Computed values

- AlB2-type CrB2 [P6/mmm]: DFT-PBEsol maximum local moment m_max 1.02 Bohr magnetons, magnetic polarization J 0.00 T, magnitude of the spin polarisation of the Fermi-level density of states 0.00 %, ferromagnetic stabilization energy relative to the lowest competing magnetic order -31 meV per magnetic atom [experiment: ordered moment 0.5 μB (hexagonal C32 (AlB2-type), single crystal, for Cr, neutron scattering)]
- ScAl3SiC4 [P3m1]: DFT-r2SCAN mass density 3.30 g/cc, formation energy with respect to competing phases 62 meV per atom, atomization energy per atom 5.93 eV per atom
- trigonal Ag6Cu44KCs2 [P-3m1]: DFT-r2SCAN average volume per atom 16.8 A^3/atom
- hexagonal AlW3Hf2 [P6_3/mmc], (21-30)-oriented surface: DFT-r2SCAN γ_surf 2.81 J/m^2
- tetragonal Ga2ZnTa [P4/mmm], (111)-oriented surface: DFT-PBEsol work function 4.56 eV
- triclinic LiC32O4N2H33 [P1], (1-10)-oriented surface: r2SCAN+D4 γ_surf 0.11 J/m^2
- orthorhombic ZnK2S2 [Ibam]: DFT-r2SCAN self-trapping energy for holes 0.28 eV, hole polaron level above the VBM 1.04 eV
- Ca3YCu3O6Cl2 [I4mm]: r2SCAN+rVV10 mass density 4.64 g/cc, formation energy with respect to competing phases 58 meV per atom, atomization energy per atom 5.20 eV per atom, DOS at the Fermi level 0.11 per eV per atom
- cubic TiPdSrBaO6 [F-43m], (110)-oriented surface: DFT-r2SCAN VBM depth below vacuum 6.03 eV
- orthorhombic CuRb3Si4 [Pmmn], nickel on the copper site (NiCu): the study of a defect (r2SCAN, against HSE06's band edges) defect formation energy at mid-gap under the most favorable growth conditions 1.14 eV
- tetragonal Li2Cs2SeS [P4/nmm]: DFT-HSE06 average volume per atom 27.7 A^3/atom
- orthorhombic Bi3SbS6 [Pmc2_1]: r2SCAN+D4 modulus of rigidity 16 GPa, elastic modulus 41 GPa
- orthorhombic BAsO4 [C222_1]: DFT-r2SCAN formation energy per atom -1.81 eV per atom
- orthorhombic Hf6NTe2 [P2_12_12], no spin: DFT-r2SCAN average volume per atom 22.3 A^3/atom
- cubic Li12O4ICl3 [Im-3m], ion: Li, by: vacancy, directions: 3: a search for hops corrected in HSE06 (with a learned potential, which alone relaxed some or all structures) HSE06 hybrid-functional 3D percolation barrier for lithium vacancy hopping 0.26 eV
- tetragonal Mo2Ta5C8 [I4/mmm]: DFT-r2SCAN formation energy per atom -0.21 eV per atom
- Ti2Os4AlSb [P4/mmm]: DFT-r2SCAN K0 264 GPa
- rhombohedral AlGeTe [R-3m]: vdW-DF3-opt2 magnetization M 0.00 μ_B/atom
- ThTeSe [P-62m]: r2SCAN+rVV10 K0 84 GPa
- half-Heusler LiMgSb [F-43m], (110) surface: r2SCAN+rVV10 ionization potential (semilocal DFT) 4.61 eV, CBM depth below vacuum (semi-local functional) 3.14 eV
- trigonal Ti3Hf2KC4O2 [P-3m1]: DFT-r2SCAN calculated electronic band gap 0.00 eV
- WSi2P2 [P63/mmc]: DFT-r2SCAN magnetization M 0.00 μ_B/atom
- monoclinic CdMgCa3O5 [Cm]: DFT-r2SCAN formation energy per atom -2.73 eV per atom
- RhPt3Sb4 [P-3m1]: DFT-r2SCAN magnetization M 0.00 μ_B/atom
- hexagonal Pt3V [P6_3/mmc]: DFT-r2SCAN average volume per atom 14.8 A^3/atom [experiment: Pt3V (Pm-3m): volume 14.59 Å³/atom (diffraction)]
- tetragonal FeW17Si36 [P4/mmm]: DFT-r2SCAN average volume per atom 13.4 A^3/atom
- tetragonal Nb3Ru2O10 [P4_2/mnm]: DFT-r2SCAN mass density 6.29 g/cc, formation energy with respect to competing phases 15 meV per atom, atomization energy per atom 6.32 eV per atom, DOS at the Fermi level 0.20 per eV per atom
- Al3AsP2 [Cmc21], (010) surface: r2SCAN+rVV10 γ_surf 0.98 J/m^2
- orthorhombic InBrCl2 [Cccm], (111)-oriented surface: HSE06, as a correction to r2SCAN+rVV10 E_vac − E_VBM (HSE06) 8.74 eV, EA (HSE06, most stable surface) 4.55 eV
- trigonal Be3MgS4 [P3m1]: DFT-HSE06 magnetization M 0.00 μ_B/atom
- trigonal AlGaMo [P3_212]: r2SCAN+rVV10 modulus of rigidity 41 GPa, elastic modulus 113 GPa
- orthorhombic MgRa2H2S2 [Pnma]: DFT-HSE06 calculated min. direct gap 3.69 eV, calculated fundamental gap including spin–orbit effects 3.67 eV, mass density 5.18 g/cc, formation energy with respect to competing phases 59 meV per atom